Calculated properties

P2Te3 (010) (Pnma, #62), 3.8 Å film; HSE06 hybrid DFT; ionisation energy 5.5 eV
calcium thallium scandium nitride (CaTlScN2) (R3m, #160), (11-20)-oriented surface, 5.1 Å film; DFT (PBE); ionisation energy 3.7 eV
Lu4S5O (100) (C2, #5), 14.7 Å film; HSE06+D3(BJ); ionisation energy 6.2 eV
ZB indium phosphide (110), 8.4 Å film; r2SCAN meta-GGA; ionisation energy 5.5 eV [experimental value: ionisation energy 5.85 eV ((110) face, photoemission)]
scheelite-type lead tungstate (001), 6.0 Å film; DFT (PBEsol); ionisation energy 6.1 eV
paraguanajuatite (bismuth selenide), two-dimensional (2D) nanosheet, 2 layers; DFT-LDA; ionisation energy 5.8 eV
lead metaantimonate (PbSb2O6) (P-31m, #162), (11-20)-oriented surface, 8.1 Å film; r2SCAN meta-GGA; ionisation energy 7.5 eV
tungsten molybdenum sulfide (WMoS4), neutral point defect V_Mo in a sheet, 36-atom cell; DFT (PBE); ionisation energy 5.7 eV
Li2ScInO4 (I-4m2), (100) surface, 4.2 Å film; HSE06 hybrid DFT; ionisation energy 6.1 eV
zinc metaphosphate (ZnP2O6) (C2/c, #15), (001)-oriented surface, 9.5 Å film; HSE06@PBE; ionisation energy 8.7 eV
Zn2As3I (C2/c), (001) surface, 3.9 Å film; HSE06@PBE; ionisation energy 5.4 eV
PbHCl (P63/mmc), (11-20) surface, 3.9 Å film; r2SCAN meta-GGA; ionisation energy 5.1 eV
CdZnSSe (11-20) (R3m, #160), 4.0 Å film; r2SCAN meta-GGA; ionisation energy 6.2 eV
hexagonal-diamond germanium (11-20), 6.0 Å film, hydrogen-capped; PBE+rVV10L; ionisation energy 5.0 eV
MgCd2SeTe2 (11-20) (P3m1, #156), 4.5 Å film; WC; ionisation energy 5.8 eV
aluminum gallium nitride (AlGaN2) (P-4m2, #115), (100)-oriented surface, 4.7 Å film; PBE0; ionisation energy 6.4 eV